HSE predicts that Cs<sub>4</sub>In<sub>4</sub>As<sub>3</sub>P [P1, no. 1] has an atomic volume of 35 Å³/atom.
SevenNet-l3i5 (machine-learned potential) gives MoFe<sub>2</sub>Pt [I-4m2, no. 119] an atomic volume of 14 Å³/atom.
GGA-PBEsol gives Sc<sub>3</sub>IrZn<sub>2</sub> [P4/mmm, no. 123] an atomic volume of 17 Å³/atom.
PET-OMat-S (machine-learned potential) predicts that ZrTaNi<sub>2</sub>Au<sub>2</sub>Al<sub>2</sub> [P3m1, no. 156] has an atomic volume of 16 Å³/atom.
PET-MAD-S 1.6 (machine-learned potential) gives MgCu<sub>2</sub>SiS<sub>2</sub>Se<sub>2</sub> [C2, no. 5] an atomic volume of 20 Å³/atom.
r²SCAN gives SrCuBr<sub>4</sub> [I4/mcm, no. 140] an atomic volume of 30 Å³/atom.
optB88-vdW gives stannite Cu2ZnSiTe4 [I-42m] an atomic volume of 28 Å³/atom.
MACE-MPA-0 (machine-learned potential) gives CuAs<sub>2</sub>PtO<sub>6</sub> [R3, no. 146] an atomic volume of 14 Å³/atom.
HSE predicts that NaCaLuF<sub>6</sub> [P3, no. 143] has an atomic volume of 12 Å³/atom.
DFT-LDA predicts that Pb7Bi2 [P-31m] (-1.6% biaxial strain in the (0001) plane) has an atomic volume of 29 Å³/atom.
HSE gives Ta<sub>2</sub>Cr [I4/mmm, no. 139] an atomic volume of 16 Å³/atom.
vdW-DF-cx predicts that Pb<sub>3</sub>CdS<sub>2</sub>Se<sub>2</sub> [R3m, no. 160] has an atomic volume of 26 Å³/atom.
EAM (force field) predicts that Au<sub>7</sub>Ag<sub>2</sub> [P-31m, no. 162] has an atomic volume of 17 Å³/atom.
GGA-PBEsol predicts that Cd<sub>2</sub>Hg<sub>2</sub>SSe<sub>3</sub> [P3m1, no. 156] has an atomic volume of 28 Å³/atom.
SevenNet-l3i5 (machine-learned potential) gives Hf2Co2Zn [Immm] an atomic volume of 16 Å³/atom.
TM predicts that Cr<sub>2</sub>Ir [Fd-3m, no. 227] (biaxial ε<sub>∥</sub> = -0.5%, (001) plane) has an atomic volume of 12 Å³/atom.
r²SCAN+SOC predicts that β-GeTe (external pressure of 8 GPa) has an atomic volume of 24 Å³/atom. As measured, GeTe (Fm-3m) at ambient pressure has a volume of 26.81 Å³/atom (diffraction).
GGA-PBEsol predicts that MnPtPdSn [F-43m] (at 4 GPa) has an atomic volume of 16 Å³/atom.
HSE gives Pd3Ni3Ag2AuIn6 [R3] an atomic volume of 18 Å³/atom.
r²SCAN gives Au5Al2 [C2/c] an atomic volume of 17 Å³/atom.
MACE-MPA-0 (machine-learned potential) predicts that SnB<sub>2</sub>VO<sub>6</sub> [R-3, no. 148] (remark: doubtful: this method may have relaxed the cell to another structure than the given one) has an atomic volume of 10 Å³/atom.
r²SCAN predicts that Cd<sub>2</sub>HgSSe<sub>2</sub> [Cmc2<sub>1</sub>, no. 36] has an atomic volume of 28 Å³/atom.
r²SCAN gives Ba<sub>2</sub>Mg<sub>6</sub>GaSi<sub>2</sub> [Cm, no. 8] an atomic volume of 26 Å³/atom.
MACE-MPA-0 (machine-learned potential) predicts that CeCuPO [R-3m] has an atomic volume of 16 Å³/atom.
r²SCAN predicts that Cd<sub>3</sub>ZnSSe<sub>3</sub> [P3m1, no. 156] has an atomic volume of 26 Å³/atom.
HSE predicts that Al2B4SbPAs4 [Cm] has an atomic volume of 17 Å³/atom.
HSE predicts that NbV<sub>2</sub>Si [Ama2, no. 40] (biaxial ε<sub>∥</sub> = +1%, (100) plane) has an atomic volume of 14 Å³/atom.
MACE-MPA-0 (machine-learned potential) predicts that U<sub>2</sub>Rh<sub>2</sub>In [P4/mbm, no. 127] has an atomic volume of 21 Å³/atom.
BEEF-vdW gives TaTiNb<sub>5</sub>Pd [Immm, no. 71] (uniaxial strain ε = +2.4% along [100]) an atomic volume of 18 Å³/atom.
PET-OMat-S (machine-learned potential) gives SrPtGe3 [I4mm] (-3% biaxial strain in the (001) plane) an atomic volume of 21 Å³/atom.
GGA-PBEsol gives Al<sub>3</sub>Se<sub>2</sub> [R-3m, no. 166] an atomic volume of 19 Å³/atom.
r²SCAN predicts that BiO<sub>2</sub> [C2/c, no. 15] (biaxial ε<sub>∥</sub> = -1.5%, (100) plane) has an atomic volume of 14 Å³/atom. In the lab, unstrained BiO2 (C2/c) shows a volume of 13.98 Å³/atom (diffraction).